{"formula": "beta-ZrSi", "sg": "Cmcm, no. 63", "case": "+1.2% uniaxial strain along [010]", "experimental value": "unstrained ZrSi (phase not stated): band gap = 0 eV (metallic, no gap)", "xc": "LDA", "calculated band gap [eV]": 0.0}
{"formula": "orthorhombic Ga₂SSe₂", "sg": "Imm2, no. 44", "xc": "PBEsol", "mean electron mass [electron masses]": 0.15}
{"formula": "Zr2SnS5Se", "sg": "P3m1", "xc": "r2SCAN+D3(BJ)", "density [g/cm³]": 4.292, "mean distance to the nearest neighbour [Å]": 2.579, "lattice constant a [Å]": 3.686, "lattice constant c [Å]": 17.77, "mean distance from the Zr site to its 6 nearest neighbours [Å]": 2.592}
{"formula": "orthorhombic LaYRhCu", "sg": "Amm2, no. 38", "xc": "PET-OMat-S (machine-learned potential)", "shear modulus (Hill average) [GPa]": 20.17, "Young's modulus (Hill average) [GPa]": 55.13, "Poisson's ratio (Hill average)": 0.366, "longitudinal speed of sound in a polycrystal [km/s]": 3.658, "transverse speed of sound in a polycrystal [km/s]": 1.679, "elastic Debye temperature [K]": 198.4}
{"formula": "Ca2PdO4", "sg": "Cmmm", "xc": "LDA", "mean electron mass [electron masses]": 1.17}
{"formula": "Ba5P4", "sg": "Cmce", "case": "-1.5% biaxial strain in the (001) plane", "experimental value": "Ba5P4 (Cmce): a = 16.521, b = 8.342, c = 8.422 Å (on the paper's own axes)", "xc": "r2SCAN", "lattice constant a [Å]": 16.38, "lattice constant b [Å]": 8.270, "lattice constant c [Å]": 8.558, "density [g/cm³]": 4.645, "mean distance to the nearest neighbour [Å]": 2.999, "shortest distance from Ba to its first shell of neighbours [Å]": 3.194}
{"formula": "perovskite KMgF3", "sg": "Pm-3m", "xc": "r2SCAN", "highest zone-centre vibration of the computed cell [cm⁻¹]": 507.5}
{"formula": "CaCuB", "sg": "P-6m2", "xc": "r2SCAN", "energy of formation [eV per atom]": 0.1}
{"formula": "monoclinic Rb₂NaInBr₄", "sg": "P2/m, no. 10", "xc": "HSE06", "calculated smallest direct gap [eV]": 3.792}
{"formula": "SnGeSi6", "sg": "R3m", "xc": "r2SCAN", "lowest optical phonon at the zone centre (negative if imaginary) [cm⁻¹]": 96.60, "mean lattice thermal conductivity at 300 K [W/(m K)]": 44.12, "lattice thermal conductivity across the c axis at 300 K [W/(m K)]": 43.26, "lattice thermal conductivity along the c axis at 300 K [W/(m K)]": 45.85, "mean lattice thermal conductivity at 300 K with a single isotope of each element [W/(m K)]": 49.32}
{"formula": "tetragonal AgAu₅Sn₂", "sg": "I4/mmm, no. 139", "xc": "PET-MAD-S 1.6 (machine-learned potential)", "volume [Å³ per atom]": 19}
{"formula": "2H-WSe2", "sg": "P63/mmc", "case": "-1% uniaxial strain along [11-20]", "experimental value": "unstrained WSe2 (P63/mmc): volume = 20.15 Å³/atom (diffraction)", "xc": "MACE-MPA-0+D3(BJ) (machine-learned potential)", "volume [Å³ per atom]": 20}
{"formula": "rhombohedral Bi₂S₃", "sg": "R3̄c, no. 167", "case": "-0.8% uniaxial strain along [0001]", "xc": "PBEsol", "remark": "without LO-TO splitting", "top optical phonon [cm⁻¹]": 284}
{"formula": "ZnO2", "sg": "Pa-3", "case": "+1% biaxial strain in the (110) plane, other dimensions held", "xc": "PBEsol", "remark": "without LO-TO splitting", "top optical phonon [cm⁻¹]": 859}
{"formula": "rhombohedral Mn₃Te₄", "sg": "R3̄m, no. 166", "xc": "rev-vdW-DF2+SOC", "remark": "doubtful", "density of states within about 0.2 eV of the Fermi level [states/eV per atom]": 0.546}
{"formula": "trigonal LiSnGaF₆", "sg": "P312, no. 149", "xc": "HSE06", "mean electron mass [electron masses]": 0.63}
{"formula": "tetragonal Ta₂W₂Mo", "sg": "I4mm, no. 107", "xc": "r2SCAN", "calculated band gap [eV]": 0.0}
{"formula": "Y2Fe4SiGe3", "sg": "Amm2", "xc": "PET-OMat-S (machine-learned potential)", "volume [Å³ per atom]": 16}
{"formula": "Sc2InAl2N5", "sg": "R-3m", "case": "-3.6% biaxial strain in the (0001) plane", "xc": "PET-MAD-S 1.6 (machine-learned potential)", "energy relative to the unstrained cell [meV/atom]": 48.23, "mean in-plane stress, positive in tension [GPa]": -22.11}
{"formula": "orthorhombic AlTaO₄", "sg": "Cmmm, no. 65", "xc": "SG4", "lowest optical phonon at the zone centre (negative if imaginary) [cm⁻¹]": 108.9}
{"formula": "Ba3CaAg4Sn4", "sg": "C2", "xc": "BLYP", "calculated band gap [eV]": 0.0}
{"formula": "KRhSSe", "sg": "R3m", "xc": "r2SCAN", "calculated smallest direct gap [eV]": 1.341}
{"formula": "wurtzite CdS", "case": "+2% uniaxial strain along [11-20], other dimensions held", "xc": "PET-OMAD-S (machine-learned potential)", "energy relative to the unstrained cell [meV/atom]": 2.568, "uniaxial stress, positive in tension [GPa]": 1.643}
{"formula": "rhombohedral La₂RuLi₃", "sg": "R3̄m, no. 166", "case": "on the lattice of La2RuZn3", "xc": "PBEsol", "calculated band gap [eV]": 0.0}
{"formula": "orthorhombic GaS", "sg": "Pnnm, no. 58", "case": "+2% uniaxial strain along [100], other dimensions held", "experimental value": "unstrained GaS (P63/mmc): smallest direct gap = 3.05 eV", "xc": "RS-DDH", "calculated smallest direct gap [eV]": 2.908}
{"formula": "tetragonal Sc₂P", "sg": "P4/nmm, no. 129", "xc": "PBEsol", "lowest optical phonon at the zone centre (negative if imaginary) [cm⁻¹]": 170.8, "resistivity from phonons at 300 K (in the basal plane) [μΩ cm]": 26.23, "resistivity from phonons at 300 K (along c) [μΩ cm]": 175.3, "electron-phonon coupling constant λ": 0.301, "electrons' mean free path at 300 K [nm]": 4.437}
{"formula": "Sc4GaN5", "sg": "Immm", "xc": "LDA", "energy of formation [eV per atom]": -1.9}
{"formula": "tetragonal Cu₂AlGaS₄", "sg": "I4̄, no. 82", "xc": "HSE06", "calculated band gap [eV]": 2.6}
{"formula": "beta-PbO₂", "case": "+1% biaxial strain in the (110) plane", "xc": "PET-MAD-S 1.6+D3(BJ) (machine-learned potential)", "energy relative to the unstrained cell [meV/atom]": 3.234, "mean in-plane stress, positive in tension [GPa]": 3.612}
{"formula": "Y2Cu2Sn", "sg": "Cmmm", "xc": "PBEsol", "calculated band gap [eV]": 0.0}
{"formula": "monoclinic InGaY₄Sb₆", "sg": "Cm, no. 8", "xc": "r2SCAN", "volume [Å³ per atom]": 35}
{"formula": "YTaO4", "sg": "P4/nbm", "experimental value": "YTaO4 (C2/c): band gap = 5.0 eV (transmittance)", "xc": "HSE06", "calculated smallest direct gap [eV]": 5.998}